Calculated properties

Q: What does PBEsol give for the gallium aluminum nitride GaAlN$_{2}$ in #156 (under 7.5 GPa pressure)?
A: The volume per atom is 11 Å³ per atom.

Task: estimate the PBEsol result for SbSe$_{2}$F in #131.
Answer: volume per atom 32 Å³ per atom

Task: estimate the PBEsol result for Hf3Mo3Sn2 in R32 (+1.2% biaxial strain in the (11-20) plane).
Answer: volume per atom 19 Å³ per atom

Task: estimate the PET-OMAD-S+D3(BJ) (machine-learned potential) result for AlB$_{3}$N$_{4}$ in #44 (under 2 GPa pressure).
Answer: volume per atom 10 Å³ per atom

Task: estimate the PET-OMat-S (machine-learned potential) result for the lanthanum manganese silicide LaMn$_{2}$Si$_{2}$ in #139 ((001)-plane biaxial strain: +1.5%).
Answer: volume per atom 17 Å³ per atom
When unstrained LaMn2Si2 (I4/mmm) is measured, the volume is 18.03 Å³/atom (diffraction).

Q: What does PET-OMat-S (machine-learned potential) give for Ba2MnFeO6 in P4/mmm (-0.8% uniaxial strain along [100])?
A: The volume per atom is 13 Å³ per atom.

Q: What does PBE give for TiHfC2 in P63mc?
A: The volume per atom is 13 Å³ per atom.

Task: estimate the PBEsol result for AuPO$_{2}$ in #166.
Answer: volume per atom 13 Å³ per atom

Task: estimate the PW91 result for zinc germanium nitride (ZnGeN$_{2}$) in #160 (under 12 GPa pressure).
Answer: volume per atom 11 Å³ per atom
Experiment gives ZnGeN2 (Pna21) at ambient pressure a volume of 11.40 Å³/atom (diffraction).

Task: estimate the SevenNet-l3i5+D3(BJ) (machine-learned potential) result for the barium zirconium hafnium oxide Ba$_{2}$ZrHfO$_{6}$ in #123.
Answer: volume per atom 15 Å³ per atom

Q: What does LDA give for SiGe in #194?
A: The volume per atom is 17 Å³ per atom.

Task: estimate the MEAM (force field) result for manganese (Mn) in #229.
Answer: volume per atom 12 Å³ per atom
Experimentally, Mn (I-43m) has a volume of 12.20 Å³/atom (diffraction).